First-principles data

Ba<sub>2</sub>Fe<sub>2</sub>OSe<sub>2</sub>F<sub>2</sub> in I4/mmm by GGA-PBEsol -> atomic volume 18.3 Å³/atom [experimental value: volume 19.08 Å³/atom (293 K, diffraction)]
Ag<sub>4</sub>SO<sub>5</sub> in I4/m by r²SCAN -> ρ<sub>calc</sub> 7.649 g cm⁻³, mean nearest-neighbor separation 1.915 angstrom, a-axis lattice constant 8.290 angstrom, c lattice constant 3.433 angstrom, average nearest-neighbor distance at the 6-coordinate S site 1.678 angstrom
C<sub>2</sub>H<sub>4</sub>N<sub>2</sub>S<sub>2</sub> in P2<sub>1</sub>/c by r2SCAN+D3(BJ) -> ρ<sub>calc</sub> 1.653 g cm⁻³, mean nearest-neighbor separation 1.178 angstrom, a-axis lattice constant 3.897 angstrom, lattice parameter b 7.774 angstrom, c lattice constant 8.303 angstrom, β angle of the conventional unit cell 106.3 degrees
Au<sub>2</sub>InPd<sub>7</sub>Sn<sub>2</sub> in Cm by r²SCAN -> atomic volume 16.7 Å³/atom
YSc<sub>2</sub>As<sub>3</sub> in I4/mmm by r²SCAN -> elastic stiffness coefficient c<sub>33</sub> 198.1 GPa, elastic stiffness coefficient c<sub>44</sub> 45.66 GPa, Poisson's ratio (Voigt–Reuss–Hill average) 0.227, longitudinal wave velocity of the polycrystalline aggregate 5.691 km/s, transverse elastic wave velocity in the polycrystal 3.384 km/s, Debye temperature from elastic constants 397.7 K
Ta<sub>4</sub>CrMn<sub>3</sub> in P4/mmm by PET-OMat-S (machine-learned potential) -> lowest optical-branch frequency at the BZ center (negative for an imaginary mode) 62.31 cm⁻¹
ordered Hf<sub>0.5</sub>Ti<sub>0.5</sub>O<sub>2</sub> in P-42<sub>1</sub>m, +0.5% biaxial strain in the (001) plane by HSE -> theoretical band gap E<sub>g</sub> 3.87 eV [experimental value: Hf0.5Ti0.5O2 (orthorhombic, Pbcn): optical gap 3.42 eV (film, as deposited, indirect allowed transition, XPS Hf:Ti 0.48:0.52, optical absorption)]
Ti<sub>3</sub>Mo<sub>4</sub> in I4/mmm, at 5 GPa by GGA-PBEsol -> atomic volume 15.2 Å³/atom
Sn<sub>4</sub>Si<sub>2</sub>TeSe in P-6m2 by r²SCAN -> atomic volume 25.0 Å³/atom
MgPt<sub>2</sub>Al in P4/mmm, +0.5% uniaxial strain along [001] by r²SCAN -> a-axis lattice constant 2.902 angstrom, c lattice constant 7.111 angstrom, ρ<sub>calc</sub> 12.24 g cm⁻³, mean nearest-neighbor separation 2.661 angstrom, minimum first-shell distance around Mg 2.831 angstrom, longest Mg–X distance (X = first-shell neighbor) 2.902 angstrom
Cs4SrCaMg2Bi4 in P1 by SevenNet-0 (machine-learned potential) (remark: doubtful: it relaxed to a cell whose proportions differ from the given one's by over 8%) -> E<sub>f</sub> -0.58 eV/atom
HfPd<sub>9</sub>Ga<sub>2</sub> in P4/mmm by GGA-PBEsol -> DOS within ~0.4 eV of E<sub>F</sub> 0.604 states/eV per atom, VRH shear modulus G 66.82 GPa, E<sub>VRH</sub> 179.5 GPa, elastic stiffness coefficient c<sub>11</sub> 247.0 GPa, elastic stiffness coefficient c<sub>12</sub> 159.6 GPa, elastic stiffness coefficient c<sub>13</sub> 166.4 GPa
Au3TaTe4 in P-42m by MN15-L -> DOS within ~0.2 eV of E<sub>F</sub> 0.072 states/eV per atom
Ag<sub>2</sub>CoSnS<sub>4</sub> in I-4 by GGA-PBEsol -> incompressibility 69 GPa
ordered W<sub>0.5</sub>Mo<sub>0.5</sub>Se<sub>2</sub> in Cmm2 by rev-vdW-DF2 -> E<sub>f</sub> -0.61 eV/atom
Fe2Pd3Pt2Ni in Amm2, -4.5% uniaxial strain along [010], other dimensions held by SOGGA -> magnetic moment 0.94 μ_B/atom
Zr<sub>5</sub>Mn<sub>3</sub> in P4/mmm by SCAN+rVV10 -> theoretical band gap E<sub>g</sub> 0.00 eV
Al<sub>8</sub>C<sub>2</sub>S<sub>7</sub>O in Cm, +0.75% biaxial strain in the (010) plane by GGA-PBEsol -> m<sub>e</sub>* 0.32 m_e
ordered InTe<sub>0.5</sub>Se<sub>0.5</sub> in P-3m1 by r2SCAN+D3(BJ) -> a-axis lattice constant 4.174 angstrom, c lattice constant 17.37 angstrom, ρ<sub>calc</sub> 5.529 g cm⁻³, mean nearest-neighbor separation 2.741 angstrom
Ru<sub>3</sub>Si in Fm-3m by r²SCAN -> magnetic moment 0.76 μ_B/atom
CuAu-type NiPt, +2.4% biaxial strain in the (100) plane by PET-OMat-S (machine-learned potential) -> atomic volume 13.7 Å³/atom
BaMg<sub>2</sub>LaFe in P4/mmm, Pmmm order by r²SCAN -> c lattice constant 5.399 angstrom, ρ<sub>calc</sub> 4.469 g cm⁻³, mean nearest-neighbor separation 2.776 angstrom
BaCo2Si in P63/mmc, -2.4% biaxial strain in the (0001) plane by DFT-LDA -> magnetic moment 0.00 μ_B/atom
BaSr<sub>2</sub>O<sub>3</sub> in Immm, Imm2 order by GGA-PBEsol -> atomic volume 18.1 Å³/atom
Sc<sub>4</sub>IrNi<sub>2</sub>Zn in R-3m, -1% uniaxial strain along [1-100] by GGA-PBEsol -> atomic volume 16.2 Å³/atom
GeSi5 in C222, +3% biaxial strain in the (001) plane, other dimensions held by HSE -> theoretical direct band gap 1.044 eV, directionally averaged hole effective mass (harmonic mean) 0.198 m_e, strain energy per atom 23.72 meV per atom, average in-plane stress (tensile positive) 5.909 GPa
Ca<sub>2</sub>ScTaO<sub>6</sub> in Fm-3m by WC -> directionally averaged hole effective mass (harmonic mean) 1.274 m_e
Mn<sub>3</sub>FePd<sub>2</sub> in P4/mmm by WC -> magnetic moment 1.86 μ_B/atom
Ti<sub>2</sub>FePtCo<sub>2</sub>Al<sub>2</sub> in P-4m2 by GGA-PBEsol -> lowest optical-branch frequency at the BZ center (negative for an imaginary mode) 132.9 cm⁻¹
RbClF in I4/mmm by r²SCAN -> atomic volume 24.7 Å³/atom
ZrSeTe in C2/m, -0.8% uniaxial strain along [010] by r2SCAN+D3(BJ) -> a-axis lattice constant 14.52 angstrom, lattice parameter b 3.860 angstrom, c lattice constant 6.738 angstrom, ρ<sub>calc</sub> 5.820 g cm⁻³, mean nearest-neighbor separation 2.752 angstrom, minimum first-shell distance around Zr 2.672 angstrom
ordered TiGa<sub>0.75</sub>Al<sub>0.25</sub> in Pmm2 by optB86b-vdW (remark: doubtful: it includes the strain energy of another functional's geometry) -> E<sub>f</sub> -0.44 eV/atom